With HSE06 with spin-orbit coupling where it matters, averaged at 300 K, over all directions, we obtain for La3BiO7 [Cmcm] a mean hole mass in HSE06 of 2.39 mₑ.

With HSE06 with spin-orbit coupling where it matters, averaged at 300 K, we obtain for GeIBr [R-3m] a mean hole mass in HSE06 of 2.17 mₑ.

With HSE06 with spin-orbit coupling where it matters, averaged at 300 K, over all directions, we obtain for beta-Li3VO4 (carriers: both) a mean hole mass in HSE06 of 4.57 mₑ.

With HSE06 with spin-orbit coupling where it matters, averaged at 300 K, we obtain for Ag2BeSnSe4 [I-4] (carriers: holes) a mean hole mass in HSE06 of 0.68 mₑ.

With HSE06 with spin-orbit coupling where it matters, averaged at 300 K, we obtain for C4N6 [Cmce] a mean hole mass in HSE06 of 4.32 mₑ.

Calculations on Ra4Hf3TiO12 [P4/mmm] (carriers: holes) with HSE06 with spin-orbit coupling where it matters, averaged at 300 K, over all directions yield a mean hole mass in HSE06 of 1.33 mₑ.

With HSE06 with spin-orbit coupling where it matters, averaged at 300 K, over all directions, we obtain for CaCdO2 [P4/mmm] a mean hole mass in HSE06 of 0.83 mₑ.

With HSE06 with spin-orbit coupling where it matters, averaged at 300 K, over all directions, we obtain for Ga7BN8 [Cm] a mean hole mass in HSE06 of 1.69 mₑ.

With HSE06 with spin-orbit coupling where it matters, averaged at 300 K, over all directions, we obtain for Ca2UO5 [P21/c] a mean hole mass in HSE06 of 11.47 mₑ.

Calculations on Rb4BeP2 [R-3m] with HSE06 with spin-orbit coupling where it matters, averaged at 300 K, over all directions yield a mean hole mass in HSE06 of 2.56 mₑ.

With HSE06 with spin-orbit coupling where it matters, averaged at 300 K, over all directions, we obtain for orthorhombic CaHfO3 (carriers: holes) a mean hole mass in HSE06 of 1.47 mₑ.

With HSE06 with spin-orbit coupling where it matters, averaged at 300 K, over all directions, we obtain for CdInAsS [R3m] a mean hole mass in HSE06 of 0.26 mₑ.

Calculations on BaYAgTe3 [Cmcm] with HSE06 with spin-orbit coupling where it matters, averaged at 300 K, over all directions yield a mean hole mass in HSE06 of 0.36 mₑ.

Calculations on Cd3SbI2Cl [Pm] with HSE06 with spin-orbit coupling where it matters, averaged at 300 K yield a mean hole mass in HSE06 of 0.37 mₑ.

With HSE06 with spin-orbit coupling where it matters, averaged at 300 K, over all directions, we obtain for chalcopyrite MgSnAs2 a mean hole mass in HSE06 of 0.49 mₑ.

Calculations on Zn2Si2AsP3 [C2] with HSE06 with spin-orbit coupling where it matters, averaged at 300 K, over all directions yield a mean hole mass in HSE06 of 0.419 mₑ.

Calculations on Al5As3Se3 [Pmm2] (carriers: holes) with HSE06 with spin-orbit coupling where it matters, averaged at 300 K, over all directions yield a mean hole mass in HSE06 of 1.06 mₑ.

Calculations on Rb2CdSnO4 [I-4] with HSE06 with spin-orbit coupling where it matters, averaged at 300 K, over all directions yield a mean hole mass in HSE06 of 2.52 mₑ.

With HSE06 with spin-orbit coupling where it matters, averaged at 300 K, over all directions, we obtain for chalcopyrite CuGaTe2 a mean hole mass in HSE06 of 0.39 mₑ. As measured, CuGaTe2 (I-42d) has a hole mass of 0.65 m_e (powder, doped, 300 K, density-of-states mass from measured Seebeck and Hall data).

With HSE06 with spin-orbit coupling where it matters, averaged at 300 K, we obtain for Sr2PrInSe5 [Cmc21] (remark: without spin-orbit coupling) a mean hole mass in HSE06 of 1.66 mₑ.

Calculations on chalcopyrite AgInS2 with HSE06 with spin-orbit coupling where it matters, averaged at 300 K, over all directions yield a mean hole mass in HSE06 of 0.80 mₑ.

Calculations on alpha-SnS with HSE06 with spin-orbit coupling where it matters, averaged at 300 K yield a mean hole mass in HSE06 of 0.48 mₑ. In experiments on it, the hole mass is 0.95 m_e (orthorhombic, density-of-states).

Calculations on BiGa2Se4 [P4/nnc] with HSE06 with spin-orbit coupling where it matters, averaged at 300 K, over all directions yield a mean hole mass in HSE06 of 1.36 mₑ.

Calculations on MgZn7Se8 [F-43m] with HSE06 with spin-orbit coupling where it matters, averaged at 300 K, over all directions yield a mean hole mass in HSE06 of 0.72 mₑ.